{"compound": "Cu8Cd7PdAl8S24", "space_group": "Cm", "method": "r²SCANh", "calculated bandgap [eV]": 0.3}
{"compound": "Rb2ZrTe3", "space_group": "P21/c, No. 14", "method": "r²SCAN", "calculated bandgap [eV]": 0.6}
{"compound": "SrSn2As2", "space_group": "R-3m", "method": "rev-vdW-DF2", "mean atomic volume [Å^3/atom]": 28, "observed": "volume = 27.27 Å³/atom (diffraction)"}
{"compound": "CoAl3O6(12-32) surface", "space_group": "R-3c, No. 167", "system": "NM calculation", "method": "r²SCAN+U", "surface formation energy [J/m^2]": 2.3}
{"compound": "Cu3AsSe3S", "space_group": "Cm", "method": "r²SCAN", "magnetization M [μ_B/atom]": 0.0}
{"compound": "Ga32As7P24N(110) surface", "space_group": "P-43m, No. 215", "method": "r²SCAN", "surface formation energy [J/m^2]": 0.8}
{"compound": "NaPrTe2", "space_group": "I41/amd, No. 141", "method": "r²SCAN+rVV10", "E_form [eV/atom]": -1.6}
{"compound": "PbCu12Cd6Ge5Te24", "space_group": "C2, No. 5", "method": "HSEsol", "E_form [eV/atom]": -0.3}